Calculated properties

Task: estimate the RPBE result for Ni (Fm-3m).
Answer: average volume per atom 11.4 A^3/atom
Measurements on Ni (Fm-3m) find a volume of 10.94 Å³/atom (293 K, diffraction).